Simulation summary

TlCdLaMoO6 (F-43m) | PBE | computed Eg^dir 1.949 eV
LuGaO3 (P6_3/mmc), -1.2% uniaxial strain along [1-100] | PBEsol | E(ε) − E(0) 1.038 meV per atom | σ_uniaxial (tensile > 0) -2.229 GPa
wurtzite aluminum arsenide | PBE | computed Eg^dir 1.682 eV; vs lab value: AlAs (phase not stated): smallest direct gap = 3.13 eV (4 K)
KLaSn2O6 (Fm-3m) | PBEsol+D3(BJ) (remark: doubtful: it includes the strain energy of another functional's geometry) | heat of formation -2.20 eV per atom
B1 calcium telluride, +2% uniaxial strain along [001], other dimensions held | GW (G₀W₀@PBE) | computed E_gap 2.82 eV; vs lab value: unstrained CaTe (Fm-3m): optical gap = 4.1 eV
WMo5 (P2/m), -0.5% uniaxial strain along [100] | PBEsol | longest Mo–neighbour distance in the first coordination sphere 2.723 Å | avg. transverse strain εT 0.165 %
Pb5C3Ge2 (R3m) | PBE | density 8.437 g/cm^3 | nearest-neighbor distance averaged over all atoms 2.493 Å | unit cell dimension a 3.761 Å | c-axis length 58.69 Å | average first-shell bond length around the Pb site 2.849 Å
Sn2GeSe6 (C2/m), -2.4% biaxial strain in the (001) plane | CHGNet 0.3.0+D3(BJ) (machine-learned potential) | average volume per atom 23.6 A^3/atom
YSn2 (Fd-3m) | MACE-MPA-0 (machine-learned potential) | average volume per atom 27.7 A^3/atom
SnSiO4 (Pc), -2% biaxial strain in the (001) plane | r²SCAN (remark: doubtful) | harmonic mean of the directional hole effective masses 5.598 m0
rhombohedral perovskite lanthanum gallate, -0.75% uniaxial strain along [0001] | r²SCAN+D4 (remark: doubtful) | harmonic mean of the directional hole effective masses 1.271 m0
zinc-blende SiGe (F-43m), +3.6% shear strain between [110] and [001] | TPSS | computed Eg^dir 1.350 eV
LaBiFe2O6 (R3), spins alternating (0001) planes | r²SCAN | computed Eg^dir 1.784 eV; vs lab value: LaBiFe2O6 (orthorhombic perovskite, Pnma): band gap = 2.17 eV (ceramic, UV-Vis-NIR diffuse reflectance)
Bi2RuFeO6 (C2/m) | LDA (VWN) | computed E_gap 0.00 eV
Y2MoN2O2 (P-6m2), at 2.5 GPa | PBE | average DOS within approximately ±0.2 eV of the Fermi level 0.236 states/eV per atom | spin polarization near the Fermi level -47.54 % | maximum site-projected spin moment 0.522 μB
Ge2NBr, sheet | HSE06 | conduction band minimum below the vacuum level 4.03 eV
RuCoNi2Si8 (P4mm) | PBE | unit cell dimension a 3.835 Å | c-axis length 11.12 Å | density 5.096 g/cm^3 | nearest-neighbor distance averaged over all atoms 2.339 Å | minimum distance from Si to its nearest neighbors 2.297 Å | longest Si–neighbour distance in the first coordination sphere 3.052 Å
Cd4HgS5 (Imm2) | PBEsol | unit cell dimension a 4.129 Å | b-axis lattice constant 20.63 Å | c-axis length 5.830 Å | density 5.422 g/cm^3 | nearest-neighbor distance averaged over all atoms 2.524 Å; vs lab value: Cd4HgS5 (phase not stated): density = 5.492 g/cm³ (orthorhombic, calculated from X-ray cell)
α-quartz silica | PW91 | electron effective mass 0.51 m0; vs lab value: SiO2 (amorphous): electron mass = 0.5 m_e (film, tunnelling effective mass, thermally grown thin oxide, Fowler-Nordheim tunnelling)
Mg6S4SeTe (P3m1) | r²SCAN | heat of formation -1.50 eV per atom
MnSnO4 (Cmmm) | LDA+U | maximum site-projected spin moment 2.949 μB
PbSi2CGe2 (P3m1) | PBEsol | average volume per atom 18.2 A^3/atom
SnSe2, sheet, +2.4% biaxial strain in its plane | revPBE (remark: without LO-TO splitting) | top zone-centre optical mode 234 cm^-1
W2SeTe3 (P-6m2), P3m1 order with 0% unlike pairs | LDA | electron effective mass 0.46 m0